r2SCAN predicts that La2H4Se [R-3m] has a formation energy of -1.16 eV/atom.
r2SCAN+rVV10 predicts that Ba₄SnS₅ [#79] has a shear modulus of 20 GPa and a Young's modulus of 53 GPa.
r2SCAN+rVV10 predicts that LaSb3O9 [Cmcm] has a shear modulus of 58 GPa and a Young's modulus of 154 GPa.
r2SCAN+rVV10 gives V₃C₂ [#63] a shear modulus of 177 GPa and a Young's modulus of 442 GPa.
r2SCAN predicts that Sc₂CH₂ [#164] has an elongation of the equilibrium shape of 1, a flatness of the equilibrium shape of 1.97, a share of the equilibrium shape on its main form of face of 57 %, a mean surface energy of the equilibrium shape of 0.87 J/m², a formation energy of a 5 nm particle of -0.655 eV per atom and a sphericity of the equilibrium shape of 0.78.
r2SCAN+rVV10 gives hexagonal gallium nitride an electrons' distance to the next band at their edge of 2.50 eV, a holes' least distance to the next band, among the states near their edge of 0.00 eV, a hole mass in the lightest direction of 1.41 mₑ, a hole mass in the heaviest direction of 1.72 mₑ, a distance from the holes' edge to the other spin's of 0.00 eV and a holes' distance to the next band at their edge of 0.00 eV. When it is measured, the hole mass is 0.6 m_e (300 K).
r2SCAN predicts that LaWBO6 [P21] has a density of 6.18 g/cm³, an energy above competing phases of 3 meV/atom and a cohesive energy of 6.81 eV/atom.
HSE06 gives BiInSe₂ [#12] a calculated band gap of 0.00 eV.
an optimally tuned hybrid with spin-orbit coupling gives NaSrHfNbO₆ [#216] a calculated band gap of 4.58 eV.
r2SCAN predicts that the (110) face of ScTi₂Co₃ [#123] has an adsorption energy of O by r2SCAN of -2.713 eV.
r2SCAN predicts that the (101) face of Sr₈InAl₁₁O₂₄Se₂ [#81] (remark: may be polar) has a surface energy of 1.17 J/m2.
r2SCAN gives MnCo₆Al₅ [#164] a bulk modulus of 189 GPa.
r2SCAN gives V₃W₄Mo₄ [#139] a net magnetic moment of 0.00 μB/atom.
r2SCAN gives the (130) surface of Hf3BeN [Cmcm] a surface energy of 2.08 J/m2.
the study of adsorption in the RPA (on RPBE's orbitals and structures) gives the (0001) face of RhCu₂ [#164] an energy of CO on one atom less that at its best other site, in the RPA of -0.05 eV and an energy of H on one atom less that at its best other site, in the RPA of 0.66 eV.
r2SCAN+rVV10 predicts that Ti₃SnC₂ MAX phase [#194] has a formation energy of -0.93 eV/atom.
r2SCAN gives potassium thiocyanate [#62] a volume of 25.7 Å³/atom. Experimentally, KSCN (Pbcm) has a volume of 20.93 Å³/atom (diffraction).
r2SCAN predicts that Zn5In2S8 [I-4m2] has an electronic permittivity by r2SCAN of 5.56.
r2SCAN gives Na2ThSe3 [C2/m] an electronic permittivity by r2SCAN of 5.13.
r2SCAN gives Nb₅₄N [#123] (spin polarisation off) a formation energy of -0.05 eV/atom.
G₀W₀@r2SCAN (with r2SCAN's spin-orbit coupling added) gives ScSbS3 [P21/m] a calculated excess of the least direct gap over the band gap by G0W0 with spin-orbit coupling of 0.38 eV.
the study of a defect (r2SCAN, against HSE06's band edges, with one trapped carrier's self-interaction removed) gives interstitial Al (Alᵢ) in ZrSn₂O₆ [#162] a defect's formation energy in mid-gap, under the growth that favours it of -1.31 eV and an interstitial's formation energy in mid-gap, from its element of -5.37 eV.
r2SCAN gives BaMgO₂ [#166] a density of 5.46 g/cm³, an energy above competing phases of 362 meV/atom and a cohesive energy of 4.86 eV/atom.
r2SCAN predicts that MnRu5Ga4 [P4/mmm] has a mean energy of a set of vacancies of 0.98 eV.